Formula  Space group  Functional  Result  expt.
orthorhombic LaScS3  #62  r2SCAN  pressure coefficient of the band gap dE_g/dP -9.4 meV/GPa; calculated ∂E_g/∂(ln V) 0.74 eV; calculated volume deformation potential of the minimum direct band gap 0.74 eV; bulk modulus −V(∂P/∂V) 78.1 GPa  -
monoclinic AgCuTiS3  #11  r2SCAN  pressure coefficient of the band gap dE_g/dP -50.1 meV/GPa; calculated ∂E_g/∂(ln V) 2.59 eV; calculated volume deformation potential of the minimum direct band gap 2.59 eV; bulk modulus −V(∂P/∂V) 51.7 GPa  -
trigonal potassium hexafluororhodate(IV)  #164  r2SCAN  pressure coefficient of the band gap dE_g/dP -16.9 meV/GPa; calculated ∂E_g/∂(ln V) 0.56 eV; calculated volume deformation potential of the minimum direct band gap 0.30 eV; log-log slope of magnetic moment versus volume 0.05; bulk modulus −V(∂P/∂V) 32.9 GPa  -
triclinic BSeS  #2  r2SCAN+rVV10  pressure coefficient of the band gap dE_g/dP -117 meV/GPa; calculated ∂E_g/∂(ln V) 1.35 eV; calculated volume deformation potential of the minimum direct band gap 2.14 eV; bulk modulus −V(∂P/∂V) 11.5 GPa  -
VOF3  Cm  r2SCAN+rVV10  pressure coefficient of the band gap dE_g/dP -75.5 meV/GPa; calculated ∂E_g/∂(ln V) 1.62 eV; calculated volume deformation potential of the minimum direct band gap 1.62 eV; bulk modulus −V(∂P/∂V) 21.4 GPa  -
orthorhombic Ba(NH3)(BH4)2  #62  r2SCAN  pressure coefficient of the band gap dE_g/dP -72.8 meV/GPa; calculated ∂E_g/∂(ln V) 1.19 eV; calculated volume deformation potential of the minimum direct band gap 1.11 eV; bulk modulus −V(∂P/∂V) 16.4 GPa  -
monoclinic ordered SrTe0.75S0.25  #13  r2SCAN+rVV10  pressure coefficient of the band gap dE_g/dP -64.8 meV/GPa; calculated ∂E_g/∂(ln V) 2.58 eV; calculated volume deformation potential of the minimum direct band gap 2.58 eV; bulk modulus −V(∂P/∂V) 39.8 GPa  -
tetragonal potassium tetracyanothallate(III)  #88  r2SCAN  pressure coefficient of the band gap dE_g/dP -114 meV/GPa; calculated ∂E_g/∂(ln V) 1.16 eV; calculated volume deformation potential of the minimum direct band gap 0.79 eV; bulk modulus −V(∂P/∂V) 10.2 GPa  -
tetragonal AgSiBO4  #82  r2SCAN  pressure coefficient of the band gap dE_g/dP 5.0 meV/GPa; calculated ∂E_g/∂(ln V) -0.68 eV; calculated volume deformation potential of the minimum direct band gap -1.69 eV; bulk modulus −V(∂P/∂V) 136 GPa  -
Mg2FeNbO6  R3  r2SCAN+U  pressure coefficient of the band gap dE_g/dP 4.6 meV/GPa; calculated ∂E_g/∂(ln V) -0.79 eV; log-log slope of magnetic moment versus volume 0.06; bulk modulus −V(∂P/∂V) 171 GPa  -
orthorhombic Ba5Nb2O10  #36  r2SCAN  pressure coefficient of the band gap dE_g/dP -53.2 meV/GPa; calculated ∂E_g/∂(ln V) 3.68 eV; calculated volume deformation potential of the minimum direct band gap 3.13 eV; bulk modulus −V(∂P/∂V) 69.2 GPa  -
orthorhombic gadolinium manganite  -  r2SCAN+U  pressure coefficient of the band gap dE_g/dP -35.5 meV/GPa; calculated ∂E_g/∂(ln V) 5.75 eV; calculated volume deformation potential of the minimum direct band gap 5.70 eV; log-log slope of magnetic moment versus volume 0.08; bulk modulus −V(∂P/∂V) 162 GPa  bulk modulus 170 GPa (orthorhombic perovskite, powder, synchrotron XRD equation of state)
TlI  Fm-3m  r2SCAN+rVV10  pressure coefficient of the band gap dE_g/dP -190 meV/GPa; calculated ∂E_g/∂(ln V) 3.50 eV; calculated volume deformation potential of the minimum direct band gap 3.50 eV; bulk modulus −V(∂P/∂V) 18.5 GPa  TlI (Cmcm): bulk modulus 17.1 GPa
rhombohedral gadolinium scandium oxide  #167  r2SCAN  pressure coefficient of the band gap dE_g/dP 13.6 meV/GPa; calculated ∂E_g/∂(ln V) -2.22 eV; calculated volume deformation potential of the minimum direct band gap -2.40 eV; log-log slope of magnetic moment versus volume 0.01; bulk modulus −V(∂P/∂V) 163 GPa  -
orthorhombic CaLa2O4  #62  r2SCAN  pressure coefficient of the band gap dE_g/dP -31.3 meV/GPa; calculated ∂E_g/∂(ln V) 3.01 eV; bulk modulus −V(∂P/∂V) 95.9 GPa  -
monoclinic Ba2GeS5  #8  r2SCAN+rVV10  pressure coefficient of the band gap dE_g/dP -82.8 meV/GPa; calculated ∂E_g/∂(ln V) 2.96 eV; calculated volume deformation potential of the minimum direct band gap 2.53 eV; bulk modulus −V(∂P/∂V) 35.7 GPa  -
olivine MnFeSiO4  -  r2SCAN+U  pressure coefficient of the band gap dE_g/dP 2.9 meV/GPa; calculated ∂E_g/∂(ln V) -0.39 eV; calculated volume deformation potential of the minimum direct band gap -0.37 eV; log-log slope of magnetic moment versus volume 0.06; bulk modulus −V(∂P/∂V) 133 GPa  -
defect chalcopyrite cadmium indium selenide  #82  r2SCAN+rVV10  pressure coefficient of the band gap dE_g/dP -5.1 meV/GPa; calculated ∂E_g/∂(ln V) 0.17 eV; calculated volume deformation potential of the minimum direct band gap 0.17 eV; bulk modulus −V(∂P/∂V) 33.5 GPa  -
trigonal NaGd(SO4)2·H2O  #154  r2SCAN  pressure coefficient of the band gap dE_g/dP 89.7 meV/GPa; calculated ∂E_g/∂(ln V) -5.45 eV; calculated volume deformation potential of the minimum direct band gap -5.59 eV; log-log slope of magnetic moment versus volume 0.00; bulk modulus −V(∂P/∂V) 60.8 GPa  -
triclinic C11H8O4  #2  r2SCAN+rVV10  pressure coefficient of the band gap dE_g/dP -89.3 meV/GPa; calculated ∂E_g/∂(ln V) 1.12 eV; calculated volume deformation potential of the minimum direct band gap 1.44 eV; bulk modulus −V(∂P/∂V) 12.5 GPa  -
orthorhombic TlEuMo2O8  #60  r2SCAN  pressure coefficient of the band gap dE_g/dP -95.4 meV/GPa; calculated ∂E_g/∂(ln V) 3.22 eV; calculated volume deformation potential of the minimum direct band gap 1.28 eV; log-log slope of magnetic moment versus volume -0.01; bulk modulus −V(∂P/∂V) 33.8 GPa  -
monoclinic strontium selenite  #11  r2SCAN  pressure coefficient of the band gap dE_g/dP -22.8 meV/GPa; calculated ∂E_g/∂(ln V) 1.26 eV; calculated volume deformation potential of the minimum direct band gap 1.26 eV; bulk modulus −V(∂P/∂V) 55.2 GPa  -
monoclinic CuMoO3F2  #11  r2SCAN  pressure coefficient of the band gap dE_g/dP -41.6 meV/GPa; calculated ∂E_g/∂(ln V) 3.04 eV; calculated volume deformation potential of the minimum direct band gap 3.08 eV; log-log slope of magnetic moment versus volume 0.05; bulk modulus −V(∂P/∂V) 73.1 GPa  -
C4H4ClCuN2S  P-1  r2SCAN+rVV10  pressure coefficient of the band gap dE_g/dP -6.3 meV/GPa; calculated ∂E_g/∂(ln V) 0.11 eV; calculated volume deformation potential of the minimum direct band gap 0.27 eV; bulk modulus −V(∂P/∂V) 17.3 GPa  -